According to r²SCAN, D03 Cu3Sn has a unit cell dimension a of 6.088 Å, a D_calc of 9.105 g/cm³ and an avg. NN distance r_NN of 2.636 Å. In the lab, it shows a = 6.11 Å (γ, cF16). In the lab, Cu3Sn (orthorhombic Cu3Ti type, Pmmn) shows a density of 8.9 g/cm³. At the r²SCAN level, ScCoTiSi2 in C2/m shows a unit cell dimension a of 9.524 Å, a lattice constant b of 3.888 Å, a unit-cell edge length c of 9.187 Å, a D_calc of 4.665 g/cm³, an avg. NN distance r_NN of 2.410 Å and a conventional unit-cell parameter β of 119.5 °. According to HSE06+D3, C2H6Zn in P21/c has a unit cell dimension a of 7.187 Å, a lattice constant b of 7.339 Å, a unit-cell edge length c of 7.897 Å, a D_calc of 1.770 g/cm³, an avg. NN distance r_NN of 1.187 Å and a conventional unit-cell parameter β of 120.7 °. At the r²SCAN+rVV10 level, Mo2SSe3 in Cm shows a unit cell dimension a of 11.77 Å, a lattice constant b of 6.521 Å, a unit-cell edge length c of 8.695 Å, a D_calc of 6.113 g/cm³, an avg. NN distance r_NN of 2.483 Å and a conventional unit-cell parameter β of 131.4 °. According to r²SCAN, NiB4 in R-3m (+1.6% biaxial strain in the (0001) plane) has a unit cell dimension a of 2.949 Å, a unit-cell edge length c of 14.81 Å, a D_calc of 4.551 g/cm³, an avg. NN distance r_NN of 1.752 Å, a shortest center-to-vertex distance in the Ni coordination polyhedron of 2.039 Å and a maximum first-shell Ni–neighbour separation r_max of 2.094 Å. According to GGA-PBEsol, W2Fe3Si in P6_3/mmc (spins parallel) has a unit cell dimension a of 4.697 Å, a unit-cell edge length c of 7.561 Å, a D_calc of 12.95 g/cm³ and an avg. NN distance r_NN of 2.442 Å. According to r²SCAN, In5Sn2 in C2/m has a unit cell dimension a of 10.93 Å, a lattice constant b of 4.792 Å, a unit-cell edge length c of 7.181 Å, a D_calc of 7.210 g/cm³, an avg. NN distance r_NN of 3.271 Å and a conventional unit-cell parameter β of 96.30 °. At the HSE level, HgZn4S3Se2 in Imm2 shows a unit cell dimension a of 3.973 Å, a lattice constant b of 3.973 Å, a unit-cell edge length c of 28.31 Å, a D_calc of 5.324 g/cm³, an avg. NN distance r_NN of 2.413 Å and a shortest center-to-vertex distance in the Zn coordination polyhedron of 2.366 Å. At the GGA-PBEsol level, LaCoGe in P4/nmm shows a unit cell dimension a of 4.130 Å, a unit-cell edge length c of 6.970 Å, a D_calc of 7.556 g/cm³, an avg. NN distance r_NN of 2.596 Å, a shortest center-to-vertex distance in the Co coordination polyhedron of 2.398 Å and a maximum first-shell Co–neighbour separation r_max of 2.398 Å. When it is measured, a = 4.194, c = 7.028 Å (diffraction). At the r²SCAN level, Ru2AgCu5 in P3m1 (-3% uniaxial strain along [0001]) shows a unit cell dimension a of 2.652 Å, a unit-cell edge length c of 16.77 Å, a D_calc of 10.21 g/cm³, an avg. NN distance r_NN of 2.533 Å, a shortest center-to-vertex distance in the Ru coordination polyhedron of 2.586 Å and a maximum first-shell Ru–neighbour separation r_max of 2.857 Å. According to HSE, K4Li2AlGaP4 in I222 (at 4 GPa) has a unit cell dimension a of 5.950 Å, a lattice constant b of 5.939 Å, a unit-cell edge length c of 14.19 Å, a D_calc of 2.589 g/cm³, an avg. NN distance r_NN of 2.687 Å and a shortest center-to-vertex distance in the Ga coordination polyhedron of 2.403 Å. At the r²SCAN+D3(BJ) level, C7H10N2O2 in P-1 (at 6 GPa) (remark: doubtful: two programs disagree under rVV10) shows a unit cell dimension a of 5.725 Å. At the r²SCAN level, InAlAs2 in P3m1 shows a unit cell dimension a of 4.151 Å, a unit-cell edge length c of 6.848 Å, a D_calc of 4.739 g/cm³ and an avg. NN distance r_NN of 2.504 Å. At the GGA-PBEsol level, dimanganese nitride in Pbcn (spins ferromagnetic) shows a unit cell dimension a of 4.329 Å, a lattice constant b of 5.442 Å, a unit-cell edge length c of 4.728 Å, a D_calc of 7.388 g/cm³ and an avg. NN distance r_NN of 1.890 Å. Experimentally, Mn2N (phase not stated) has a density of 6.51 g/cm³ (X-ray). At the r²SCAN+rVV10 level, ZrSnPt2Se8 in P1 shows a unit cell dimension a of 7.108 Å, a lattice constant b of 7.115 Å, a unit-cell edge length c of 13.22 Å, a D_calc of 7.109 g/cm³, an avg. NN distance r_NN of 2.556 Å and a shortest center-to-vertex distance in the Zr coordination polyhedron of 2.598 Å. According to GGA-PBEsol, NbCo3Al2 in P4/mmm has a unit cell dimension a of 2.775 Å, a unit-cell edge length c of 9.375 Å, a D_calc of 7.446 g/cm³ and an avg. NN distance r_NN of 2.472 Å. According to r²SCAN, Zr3TaSn2 in P-3m1 has a unit cell dimension a of 4.968 Å, a unit-cell edge length c of 5.971 Å, a D_calc of 9.005 g/cm³ and an avg. NN distance r_NN of 2.921 Å. According to HSE, lithium niobate-type magnesium titanate (+2.25% uniaxial strain along [1-100]) has a unit cell dimension a of 5.135 Å, a unit-cell edge length c of 13.64 Å, a D_calc of 3.903 g/cm³, an avg. NN distance r_NN of 1.881 Å, a shortest center-to-vertex distance in the Mg coordination polyhedron of 2.039 Å and a maximum first-shell Mg–neighbour separation r_max of 2.169 Å. Experiment gives MgTiO3 (LiNbO3-type, R3c) a = 5.077, c = 13.716 Å (quenched from 21 GPa and 1600 °C, measured at ambient pressure, powder X-ray diffraction). Experiment gives unstrained MgTiO3 (geikielite, ilmenite type, R-3) a density of 3.896 g/cm³ (299 K, X-ray diffraction). At the r²SCAN+D3(BJ) level, Mo2Re2S5TeSe2 in Pm (+1% uniaxial strain along [100]) shows a unit cell dimension a of 5.643 Å, a lattice constant b of 3.210 Å, a unit-cell edge length c of 12.86 Å, a D_calc of 7.203 g/cm³, an avg. NN distance r_NN of 2.424 Å and a shortest center-to-vertex distance in the Mo coordination polyhedron of 2.384 Å. At the r²SCAN level, Zr6MnSn2 in P-62m (at 4 GPa) shows a unit cell dimension a of 7.918 Å, a unit-cell edge length c of 3.446 Å, a D_calc of 7.454 g/cm³, an avg. NN distance r_NN of 2.807 Å, a shortest center-to-vertex distance in the Zr coordination polyhedron of 2.580 Å and a maximum first-shell Zr–neighbour separation r_max of 3.446 Å. At the r²SCAN+rVV10 level, Pd2SeS3 in P21 (-0.8% biaxial strain in the (001) plane) shows a unit cell dimension a of 5.601 Å, a lattice constant b of 5.501 Å, a unit-cell edge length c of 7.705 Å, a D_calc of 5.428 g/cm³, an avg. NN distance r_NN of 2.218 Å and a shortest center-to-vertex distance in the Se coordination polyhedron of 2.238 Å. According to r²SCAN, Co2PtAl3 in P4/mmm has a unit cell dimension a of 2.801 Å, a unit-cell edge length c of 9.406 Å, a D_calc of 8.862 g/cm³ and an avg. NN distance r_NN of 2.490 Å. At the HSE level, NaCaLuH6 in P-6 (+0.8% biaxial strain in the (11-20) plane) shows a unit cell dimension a of 5.800 Å, a unit-cell edge length c of 3.433 Å, a D_calc of 4.077 g/cm³, an avg. NN distance r_NN of 2.198 Å, a shortest center-to-vertex distance in the H coordination polyhedron of 2.169 Å and a maximum first-shell H–neighbour separation r_max of 2.622 Å. According to r²SCAN, Nb3CoNi2Si3 in P3m1 (+1% biaxial strain in the (0001) plane) has a unit cell dimension a of 3.855 Å, a unit-cell edge length c of 10.56 Å, a D_calc of 6.589 g/cm³, an avg. NN distance r_NN of 2.381 Å, a shortest center-to-vertex distance in the Co coordination polyhedron of 2.343 Å and a maximum first-shell Co–neighbour separation r_max of 2.466 Å.